Simulation summary

Within r²SCAN, AuCoO2 (space group P6_3/mmc, hexagonal) (uniaxially strained by -2.25% along [0001], zero transverse strain) is found to have a total energy per atom referenced to zero strain of 8.532 meV atom⁻¹ and a σ_uniaxial (tensile > 0) of -11.48 GPa.

Within GGA-PBEsol, Cs2RbFeF6 (space group I4/m, tetragonal) is found to have a crystallographic density D_x of 4.477 g/cm3, an average nearest-neighbor distance of 2.248 Å, a lattice parameter along the a axis of 6.473 Å, a c of 9.224 Å and a mean distance d_avg of the 6 nearest atoms from the Fe site of 1.949 Å.

Within GGA-PBEsol, AuBGeS4 (space group I-4, tetragonal) (remark: without LO-TO splitting) is found to have a highest Γ-point phonon frequency of 651 cm-1.

CrPtPd6 (space group P4/mmm, tetragonal) was studied in HSE, where its E_f equals -0.15 eV/atom.

InS (space group Pnnm, orthorhombic) was studied in TASK, where its electron band mass equals 0.56 m0. Measurements on it find an electron mass of 0.4 m_e (orthorhombic).

TlHF2 (space group P6_3/mmc, hexagonal) was studied in GGA-PBEsol, where its incompressibility equals 24 GPa.

AsIn2AlO6 (space group R3, rhombohedral) was studied in r²SCAN-L (remark: doubtful: it includes the strain energy of another functional's geometry), where its E_f equals -1.86 eV/atom.

W2Ir3Ru3 (space group P-3m1, trigonal) was studied in MACE-MPA-0 (machine-learned potential) (remark: without LO-TO splitting), where its highest Γ-point phonon frequency equals 219 cm-1.

α-GeSe (uniaxial strain ε = -1.5% along [010]) was studied in r²SCAN+rVV10, where its hole effective mass m_h* harmonically averaged over directions equals 0.902 m0, its total energy per atom referenced to zero strain equals 0.896 meV atom⁻¹ and its σ_uniaxial (tensile > 0) equals -0.861 GPa.

Cs2Li2ZrSe4 (space group C222, orthorhombic) was studied in TPSS (remark: doubtful: it includes the strain energy of another functional's geometry), where its E_f equals -1.40 eV/atom.

Within GGA-PBEsol, CaCdSn (space group P6_3/mmc, hexagonal) is found to have a lowest q = 0 optical phonon frequency ν_opt (minus sign if imaginary) of -87.17 cm-1.

InGa2Sc3N6 (space group Amm2, orthorhombic) (-2% isotropic strain within the (001) plane) was studied in GGA-PBEsol, where its volume per atom equals 12.5 Å^3/atom.

Within r²SCAN, CsGeBiI6 (space group P-31m, trigonal) is found to have an E_f of -0.83 eV/atom.

Ti4Te5S3 (space group Cm, monoclinic) (fixed Hf4Te5S3 cell) was studied in r²SCAN+D3(BJ), where its average nearest-neighbor distance equals 2.547 Å and its mean first-shell distance at the Ti site equals 2.667 Å.

Within DFT-LDA, MnIr3Al2 (space group P-3m1, trigonal) (two-up, two-down spin sequence) is found to have a largest single-site spin moment (m_max) of 3.359 Bohr magnetons.

rock-salt SnTe (space group Fm-3m, cubic) (uniaxial strain ε = -1.6% along [001]) was studied in GGA-PBEsol, where its volume per atom equals 30.6 Å^3/atom. Experimentally, unstrained SnTe (Fm-3m) has a volume of 31.45 Å³/atom (diffraction).

W3Pd2 (space group I4/mmm, tetragonal) (+1% isotropic strain within the (110) plane) was studied in r²SCAN, where its lattice parameter along the a axis equals 2.689 Å, its c equals 21.24 Å, its crystallographic density D_x equals 16.54 g/cm3, its average nearest-neighbor distance equals 2.689 Å, its shortest Pd–neighbor distance in the first coordination shell equals 2.689 Å and its longest center-to-vertex distance in the Pd coordination polyhedron equals 2.868 Å.

Within GGA-PBEsol, WAlO4 (space group C2/m, monoclinic) is found to have a volume per atom of 9.9 Å^3/atom. In experiments on it, the volume is 9.78 Å³/atom (diffraction).

CrCu3 (space group Pmmn, orthorhombic) (+1% isotropic strain within the (001) plane) was studied in PET-OMat-S (machine-learned potential), where its volume per atom equals 12.7 Å^3/atom.

MgNi4Zn3 (space group P4/mmm, tetragonal) was studied in GGA-PBEsol, where its elastic stiffness constant C33 equals 175.2 GPa, its elastic stiffness constant C44 equals 113.9 GPa, its ν (Hill average) equals 0.303, its longitudinal sound speed in the polycrystalline material equals 5.478 km/s, its polycrystalline shear wave velocity equals 2.909 km/s and its θ_D^el equals 424.0 K.

Within r²SCAN, NiNb2O6 (space group P-42_1m, tetragonal) is found to have a volume per atom of 11.3 Å^3/atom. Experimentally, NiNb2O6 (Pbcn) has a volume of 11.09 Å³/atom (diffraction).

Within SevenNet-0 (machine-learned potential), NbRh2Fe (space group P4/mmm, tetragonal) is found to have a volume per atom of 14.6 Å^3/atom.

ethylene glycol (C2H6O2) was studied in r²SCAN+rVV10, where its electron band mass equals 1.49 m0.

RhNiAg2Al4 (space group Imm2, orthorhombic) was studied in GGA-PBEsol, where its E_f equals -0.44 eV/atom.